hexagonal-diamond Ge in P63/mmc, +1.5% biaxial strain in the (0001) plane by r2SCAN -> volume 23.5 Å³ per atom; vs expt.: unstrained Ge (Fd-3m): volume 22.63 Å³/atom (diffraction)
GaSbP6 in R3m, -2% biaxial strain in the (0001) plane by PET-OMAD-S (machine-learned potential) -> volume 18.6 Å³ per atom
YTaAg₃Ga₃ in P4̄m2, no. 115, +1.5% equibiaxial strain in (110) by PBEsol -> volume 18.2 Å³ per atom
In₂CO in R3̄m, no. 166, uniaxially strained by -1.6% along [0001] by PBE -> volume 13.9 Å³ per atom
MnCo2 in P-3m1 by PET-OMat-S (machine-learned potential) -> volume 10.2 Å³ per atom
rock-salt PbSe in Fm-3m by LDA -> volume 27.5 Å³ per atom; vs expt.: volume 28.45 Å³/atom (120 K, diffraction)
PbSi₃CGe₃ in Cm, no. 8 by PET-MAD-S 1.6 (machine-learned potential) -> volume 19.9 Å³ per atom
CuNiF₄ in Cmmm, no. 65, uniaxially strained by -3% along [100] by PBE (remark: doubtful) -> volume 11.5 Å³ per atom
Lu2Ni12P7 in P-6, +1.5% biaxial strain in the (0001) plane by PBEsol -> volume 12.0 Å³ per atom
Cd2SSe in Amm2 by rVV10 -> volume 24.3 Å³ per atom
SnSSe in C2/m, no. 12, uniaxially strained by -2% along [010] by PBE+D3(BJ) -> volume 23.9 Å³ per atom
AuZn2Sn2 in Ccc2, +1.5% uniaxial strain along [010] by PBE -> volume 22.1 Å³ per atom